Simulation summary

compound; symmetry; system; method; remark; result; measured
Al2GeSe; I-42d; -; PBEsol; doubtful; "average ε∞ 11.03; orientationally averaged refractive index in the long-wavelength limit 3.321"; -
Ba2Ca4P2SbAs; I4mm; -; PBEsol; -; average electron effective mass 0.51 m₀; -
TiSn2Se6; C2/m; -; r2SCAN+rVV10; -; mean density of states in a window of roughly ±0.2 eV centred on EF 0.115 states/eV per atom; -
cesium mercury fluoride (CsHgF); P4/nmm; -; PBEsol+D3; -; "Hill shear modulus 13.53 GPa; E_VRH 36.21 GPa; C11 54.28 GPa; C12 44.28 GPa; C13 18.30 GPa"; -
intermetallic Hf2PdPt3; P4mm; -; r2SCAN+D3(BJ)+SOC; -; mean density of states in a window of roughly ±0.2 eV centred on EF 0.573 states/eV per atom; -
intermetallic SrAgIn; Imm2; -; r2SCAN; -; formation energy from the elements -0.46 eV/atom; -
LaZnGe3; I-4m2; -; LDA; -; mean density of states in a window of roughly ±0.2 eV centred on EF 0.381 states/eV per atom; -
intermetallic ScMnNiPt; F-43m; -; rMS-RPBEl; -; "mean density of states in a window of roughly ±0.2 eV centred on EF 0.634 states/eV per atom; average electron speed at the Fermi level 5.238 10⁵ m/s; electron spin polarization in an energy window around EF -19.08 %; largest on-site spin moment 4.038 μ_B"; -
lanthanum copper silicide (La2CuSi); Fm-3m; -; optB88-vdW; -; "mean density of states in a window of roughly ±0.2 eV centred on EF 0.898 states/eV per atom; average electron speed at the Fermi level 2.700 10⁵ m/s"; -
titanium monosulphide (TiS); P-6m2; -; HSE06; -; mean density of states in a window of roughly ±0.4 eV centred on EF 0.131 states/eV per atom; -
intermetallic In7Sn2; P-31m; (11-20)-plane biaxial strain: +1.6%, cell clamped out of plane; r2SCAN; -; "strain energy Es 3.833 meV/atom; mean in-plane stress σ∥ (positive = tensile) 1.452 GPa"; -
intermetallic Hf2PdGa; Fm-3m; -; r2SCAN; -; "ρ 12.12 g/cm³; mean nearest-neighbour (NN) spacing 2.873 Å; lattice parameter along the a axis 6.635 Å; mean distance d_avg of the 8 nearest atoms from the Pd site 2.873 Å"; -
AsClMg4Se2; I4/mmm; -; WC; -; calculated Eg 1.38 eV; -
zinc tin trioxide (ZnSnO3); Amm2; -; TASK; doubtful; harmonic average of the effective mass of holes over crystal directions 1.580 m₀; -
intermetallic Cr3Bi2; R-3m; -; r2SCAN; -; cell volume per atom 18.5 Å3/atom; -
intermetallic YHfRuIr; I4/mmm; -; OFR2; doubtful: it includes the strain energy of another functional's geometry; YHfIr2–YHfRu2 mixing energy (P4/mmm endmembers as reference) -36.95 meV/atom; -
rutile hafnium(IV) oxide; P42/mnm; (001) biaxial strain, ε = -1%; PBEsol; -; cell volume per atom 12.2 Å3/atom; unstrained HfO2 (P21/c): volume = 11.53 Å³/atom (diffraction)
Hg2Pb2SSeTe2; Cmm2; -; PBEsol; -; formation energy from the elements -0.14 eV/atom; -
Al4AsGa2P5; P3m1; -; r2SCAN; -; harmonic average of the effective mass of holes over crystal directions 0.369 m₀; -
Ag2AuCa3Pt3Sr3; C2; -; PBEsol; -; "polycrystalline longitudinal elastic wave velocity vl 3.271 km/s; transverse acoustic velocity vT in polycrystalline form 1.724 km/s; θD^el 195.2 K"; -
magnesium nickel oxide (MgNiO2); I41/amd; (001) biaxial strain, ε = -1%; HSE06; not the ground state; calculated Eg 3.42 eV; -
Ag2HfLiNaS4; P-42m; (001) biaxial strain, ε = -2%; GW (G0W0 from r2SCAN); -; calculated Eg 3.00 eV; -
barium gold phosphide (Ba2AuP); R-3m; -; PBEsol; -; "transverse acoustic velocity vT in polycrystalline form 1.579 km/s; θD^el 160.3 K"; -
zirconium hafnium nitride (ZrHfN2); Pmma; -; WC; -; mean density of states in a window of roughly ±0.2 eV centred on EF 0.272 states/eV per atom; -
rhombohedral perovskite AlBiO3; -; -; r2SCAN; without LO-TO splitting; ω_max(Γ) 743 1/cm; -
Pb4S2SeTe; C2/m; -; r2SCAN; doubtful; harmonic average of the effective mass of holes over crystal directions 0.143 m₀; -
gallium aluminum phosphide (GaAl2P3); Imm2; pressure: 2 GPa; HSE06; -; calculated Eg 2.25 eV; -
ScMoB2; Amm2; -; r2SCAN; -; "mean density of states in a window of roughly ±0.2 eV centred on EF 0.355 states/eV per atom; average electron speed at the Fermi level 4.579 10⁵ m/s; polarization-averaged intraband plasma energy 4.472 eV; product of resistivity and electron mean free path, averaged over directions 12.78 10⁻¹⁶ Ω m²"; -
barium strontium oxide (BaSrO8); C2; -; MACE-MPA-0 (machine-learned potential); -; formation energy from the elements -1.30 eV/atom; -
As5In6Sb; Cm; -; r2SCAN; -; mean interatomic distance between indium and its 4 nearest neighbouring atoms 2.733 Å; -
yttrium scandium aluminum nitride (YScAl2N4); R3m; (10-10) biaxial strain, ε = -2.4%; r2SCAN; -; cell volume per atom 10.3 Å3/atom; -
intermetallic Hf8Fe3Ni; P422; -; PBEsol; without LO-TO splitting; ω_max(Γ) 280 1/cm; -